First-principles data

SevenNet-0 (machine-learned potential) run on orthorhombic CN3V4 (#65) (remark: doubtful: it relaxed to a cell whose proportions differ from the given one's by over 8%) finished: volume per atom = 9.0 Å3/atom
PET-OMat-S (machine-learned potential) run on tetragonal O4SiTi (#109), at 3 GPa finished: volume per atom = 9.2 Å3/atom
PBE+U run on hexagonal K6MnO4 (#186) finished: volume per atom = 19.9 Å3/atom
PET-OMat-S (machine-learned potential) run on cubic CaSi2 (#212) finished: volume per atom = 21.6 Å3/atom; vs observed: CaSi2 (P-3m1): volume = 22.25 Å³/atom (diffraction)
PET-MAD-S 1.6 (machine-learned potential) run on B20 RuSi finished: volume per atom = 13.1 Å3/atom
CHGNet 0.3.0+D3(BJ) (machine-learned potential) run on trigonal SSe3SnZr (#156), -1% biaxial strain in the (0001) plane finished: volume per atom = 23.6 Å3/atom
GGA-PBEsol run on tetragonal HfN2V (#123), spins alternating (001) planes finished: volume per atom = 10.2 Å3/atom
LDA run on tetragonal N2Pb2Zn (#139) finished: volume per atom = 17.3 Å3/atom
r2SCAN+rVV10 run on trigonal C6Si5Ta (#156) finished: volume per atom = 10.9 Å3/atom
GFN1-xTB (tight binding) run on monoclinic Ga3In2P5 (#5) finished: volume per atom = 23.6 Å3/atom
r²SCAN run on corundum-type O3Rh2, +1.6% biaxial strain in the (0001) plane finished: volume per atom = 10.7 Å3/atom
PBE+U run on rutile F2Ni, +1.2% biaxial strain in the (001) plane finished: volume per atom = 11.5 Å3/atom; vs observed: unstrained F2Ni (P42/mnm): volume = 11.11 Å³/atom (diffraction)
PW91 run on Nb2TiRe (P2/m), +2.4% biaxial strain in the (001) plane finished: volume per atom = 17.2 Å3/atom
LDA run on CsCl-type LaZn (Pm-3m) finished: volume per atom = 24.8 Å3/atom; vs observed: volume = 26.37 Å³/atom (diffraction)
SevenNet-l3i5 (machine-learned potential) run on CaF2-type CoSi2, at 4 GPa finished: volume per atom = 12.6 Å3/atom; vs observed: CoSi2 (Fm-3m) at ambient pressure: volume = 12.87 Å³/atom (diffraction)
GGA-PBEsol run on orthorhombic Hg2STe (#69), at 4 GPa finished: volume per atom = 23.0 Å3/atom